Computed values

Task: estimate the r²SCAN+rVV10 result for CsCl-type ThTe.
Answer: incompressibility 91 GPa
When it is measured, the bulk modulus is 102 GPa (high-pressure X-ray diffraction).

Task: estimate the DFT (r2SCAN) result for Rh1 Si2 U1 [Pnma].
Answer: net spin moment 0.0 μ_B/atom